First-principles data

NaCo2Ga3O8 [Pmna, no. 53] / PBE+U / volume: 10.8 Å³ per atom
Al4P3As [I-42m, no. 121], (001) plane strained biaxially by +0.5% / MACE-MPA-0 (machine-learned potential) / volume: 21.4 Å³ per atom
trigonal lithium niobate, under uniaxial strain of -2% in the [11-20] direction / PET-MAD-S 1.6+D3(BJ) (machine-learned potential) / volume: 10.3 Å³ per atom; vs measured: unstrained LiNbO3 (R3c): volume 10.62 Å³/atom (293 K, diffraction)
zinc-blende CdSe [F-43m], +1.5% biaxial strain in the (111) plane / Stillinger-Weber (force field) / volume: 28.3 Å³ per atom; vs measured: unstrained CdSe (P63mc): volume 28.05 Å³/atom (diffraction)
Mn6ZnSnC2 [P4/mmm, no. 123], under uniaxial strain of +2.4% in the [100] direction / PBEsol / volume: 11.3 Å³ per atom
Sc2In2AlN5 [R3m, no. 160] / PET-OMat-S+D3(BJ) (machine-learned potential) / volume: 11.2 Å³ per atom
MgCd3S2Se2 [Cm, no. 8] / PW91 / volume: 27.2 Å³ per atom
LiCo3Fe3Ge4 [R3m], +0.5% biaxial strain in the (11-20) plane / PET-OMat-S (machine-learned potential) / volume: 12.7 Å³ per atom
rhombohedral GaLaO3 [R-3c, no. 167], (0001) plane strained biaxially by +2.4% / r²SCAN / volume: 12.2 Å³ per atom; vs measured: unstrained GaLaO3 (R-3c): volume 11.91 Å³/atom (diffraction)
HfSi5N8 [Pm, no. 6], (001) plane strained biaxially by +3.6% / GFN1-xTB (tight binding) / volume: 12.5 Å³ per atom
VNbO4 [Cmmm, no. 65], under uniaxial strain of -2.4% in the [100] direction / PBEsol / volume: 10.6 Å³ per atom
TaAg3 [Pm-3m, no. 221] / MACE-MPA-0 (machine-learned potential) / volume: 18.2 Å³ per atom
Ga3SbAs2 [I-4m2, no. 119] / PBEsol / volume: 24.6 Å³ per atom
Sc2AlBN4 [Pm, no. 6] / PBEsol / volume: 9.8 Å³ per atom
InGaS3 [P6_3/mmc, no. 194] / PET-OMAD-S (machine-learned potential) / volume: 20.9 Å³ per atom
ZnNiPCl [I-4m2, no. 119] / PET-OMAD-S (machine-learned potential) / volume: 16.1 Å³ per atom